* tetragonal Bi8O8Te3S [P4/mmm, tetragonal]: DFT (r2SCAN) a 5.598 Å, unit-cell parameter c 12.62 Å, volumetric mass density 9.296 g/cm³, average nearest-neighbor distance 2.545 Å, shortest bond length from O to its first coordination sphere 2.332 Å, maximum first-shell bond length around oxygen 2.341 Å
* YO2 [P42/mnm]: DFT (r2SCAN) a 5.141 Å, unit-cell parameter c 3.558 Å, volumetric mass density 4.271 g/cm³, average nearest-neighbor distance 2.234 Å
* Zr3Cu [Pm-3m]: DFT (r2SCAN) a 4.302 Å, volumetric mass density 7.033 g/cm³, average nearest-neighbor distance 3.042 Å
* tetragonal CsNa2VSe4 [I-42m, tetragonal]: DFT-PBEsol a 7.455 Å, unit-cell parameter c 8.898 Å, volumetric mass density 3.665 g/cm³, average nearest-neighbor distance 2.602 Å
* monoclinic Sc2Zr3Co2 [C2/m, monoclinic]: DFT (r2SCAN) a 11.10 Å, b-axis lattice constant 3.319 Å, unit-cell parameter c 8.141 Å, volumetric mass density 5.837 g/cm³, average nearest-neighbor distance 2.587 Å, ∠(a, c) of the conventional cell 114.1 °
* Fe9Co2Pt [P4/mmm]: DFT-PBEsol a 4.014 Å, unit-cell parameter c 8.571 Å, volumetric mass density 9.806 g/cm³, average nearest-neighbor distance 2.444 Å
* tetragonal Ca3PbSe4 [P4/mmm, tetragonal]: hybrid DFT (HSE06) a 4.252 Å, unit-cell parameter c 12.03 Å, volumetric mass density 4.913 g/cm³, average nearest-neighbor distance 2.978 Å
* trigonal Co2PtNi3 [P3m1, trigonal], (0001) biaxial strain, ε = -2.4%: DFT-PBEsol a 2.493 Å, unit-cell parameter c 12.36 Å, volumetric mass density 12.21 g/cm³, average nearest-neighbor distance 2.449 Å, shortest bond length from Pt to its first coordination sphere 2.493 Å, maximum first-shell bond length around platinum 2.654 Å
* monoclinic Ca2LaScCu2Se6 [Pm, monoclinic]: hybrid DFT (HSE06) a 8.333 Å, b-axis lattice constant 4.005 Å, unit-cell parameter c 8.897 Å, volumetric mass density 4.949 g/cm³, average nearest-neighbor distance 2.678 Å, ∠(a, c) of the conventional cell 102.2 °
* orthorhombic ordered Rb0.5K0.5CO [Cmcm, orthorhombic], +1.5% uniaxial strain parallel to [010]: hybrid DFT (HSE06) a 5.756 Å, b-axis lattice constant 13.16 Å, unit-cell parameter c 5.744 Å, volumetric mass density 2.757 g/cm³, average nearest-neighbor distance 1.769 Å, shortest bond length from O to its first coordination sphere 1.299 Å
* Mg2ZrTiO6 [R3]: DFT (r2SCAN) a 5.175 Å, unit-cell parameter c 13.99 Å, volumetric mass density 4.356 g/cm³, average nearest-neighbor distance 1.970 Å, shortest bond length from Ti to its first coordination sphere 1.893 Å, maximum first-shell bond length around titanium 2.095 Å
* ThCr2Ge2 [I4/mmm], at 7.5 GPa: DFT-PBEsol a 4.012 Å, unit-cell parameter c 10.45 Å, volumetric mass density 9.498 g/cm³, average nearest-neighbor distance 2.562 Å, shortest bond length from Cr to its first coordination sphere 2.427 Å, maximum first-shell bond length around chromium 2.427 Å; vs expt.: ThCr2Ge2 (I4/mmm) at ambient pressure: a = 4.11, c = 10.83 Å (powder X-ray diffraction)
* monoclinic sulfur [C2/m, monoclinic]: r²SCAN+D3(BJ) a 10.53 Å, b-axis lattice constant 7.482 Å, unit-cell parameter c 5.266 Å, volumetric mass density 2.252 g/cm³, average nearest-neighbor distance 1.874 Å, ∠(a, c) of the conventional cell 114.3 °; vs expt.: S (rhombic α, Fddd): density 2.07 g/cm³ (293 K)
* wolframite-type NiMoO4 [P2/c], spins parallel: DFT-PBEsol a 4.508 Å, b-axis lattice constant 5.612 Å, unit-cell parameter c 4.858 Å, volumetric mass density 5.909 g/cm³, average nearest-neighbor distance 1.867 Å
* tetragonal Pb2CdSnS4 [P4mm, tetragonal], (001) biaxial strain, ε = +1.5%: DFT (r2SCAN) a 4.196 Å, unit-cell parameter c 11.58 Å, volumetric mass density 6.301 g/cm³, average nearest-neighbor distance 2.726 Å, shortest bond length from S to its first coordination sphere 2.588 Å, maximum first-shell bond length around sulfur 3.245 Å
* V2Se3 [C2/m], +0.8% uniaxial strain along [010]: r²SCAN+D3(BJ) a 12.97 Å, b-axis lattice constant 3.222 Å, unit-cell parameter c 11.33 Å, volumetric mass density 5.780 g/cm³, average nearest-neighbor distance 2.457 Å, shortest bond length from Se to its first coordination sphere 2.427 Å